compound, symmetry, system, experimental value, theory, remark, result
monoclinic BrO3RbU, "P2_1/m, no. 11", -, -, r2SCAN, -, electronic permittivity by r2SCAN 3.60
orthorhombic MoN2Ta, "Pmmn, no. 59", -, -, r2SCAN, -, shear modulus 173 GPa; Young's modulus 446 GPa
Mg2InSbN4, Pmn21, (010) surface, -, r2SCAN+rVV10, -, semilocal electron affinity 3.79 eV; semilocal ionisation energy 5.31 eV
monoclinic magnesium tungsten oxide(100) surface, -, -, -, r2SCAN+rVV10, -, surface energy 1.6 J/m2
monoclinic As4CrFe3, "Pm, no. 6", -, -, r2SCAN, -, shear modulus 65 GPa; Young's modulus 151 GPa
monoclinic Mg4S6Si, "Cc, no. 9", neutral sulfur monovacancy, -, r2SCAN, -, change of the net moment by a vacancy 0.00 μB
cubic In3O6V(111) surface, "Ia-3, no. 206", on: cation, -, r2SCAN+U, with the H2O split, adsorption energy of H2O on a metal or metalloid ion -1.24 eV; adsorption energy of CO on a metal or metalloid ion less that of H2O 0.71 eV
tetragonal O6Pb2Pt, "P4_2/mnm, no. 136", -, -, r2SCAN, -, volume 13 Å³/atom
AgGaTe2, I-42d, -, formation enthalpy = -0.3633 eV/atom, HSE06+D3, -, formation energy -0.3 eV/atom
monoclinic AsSSe, "C2/m, no. 12", -, -, r2SCAN, -, magnetic moment 0.0 μB/atom
triclinic O14Pb5Zr5(1-11) surface, "P1, no. 1", -, -, r2SCAN+U+rVV10, -, surface energy 1.0 J/m2
pyrochlore-type scandium disilicate, -, hydrogen at an interstitial site, -, "the study of a defect (r2SCAN, against HSE06's band edges)", -, "defect's formation energy in mid-gap, under the growth that favours it 1.78 eV"
tetragonal CuGeZr4(111) surface, "I422, no. 97", -, -, r2SCAN, -, work function 3.7 eV
tetragonal Mg2NiSc2, "I4/mmm, no. 139", -, -, r2SCAN, -, volume 20 Å³/atom
triclinic bismuth tantalate, -, -, "band gap = 3.06 eV (powder, UV-vis diffuse reflectance)", HSE06, -, calculated least direct gap 4.15 eV
Sr2Rh3P3, Immm, (015) surface, -, r2SCAN, -, surface energy 0.8 J/m2
delta′-strontium metasilicate(100) surface, -, -, -, r2SCAN, -, surface energy 0.8 J/m2
Li2CdSnS4, Pmn21, -, -, r2SCAN+rVV10, -, shear modulus 16 GPa; Young's modulus 42 GPa
trigonal Al2Ge2Mg(0001) surface, "P-3m1, no. 164", -, -, r2SCAN, -, adsorption energy of O by r2SCAN -0.902 eV
triclinic NbO6SbTi, "P-1, no. 2", -, -, HSE06, -, calculated band gap 3.5 eV
orthorhombic B2TiW(100) surface, "Amm2, no. 38", -, -, r2SCAN, -, surface energy 3.7 J/m2
chalcopyrite lithium gallium telluride, -, -, -, r2SCAN, -, electronic permittivity by r2SCAN 6.63
CaB4, P4/mbm, (100) surface, -, r2SCAN, -, work function 3.6 eV
monoclinic C5Y4, "P2/m, no. 10", -, -, r2SCAN, -, shear modulus 60 GPa; Young's modulus 151 GPa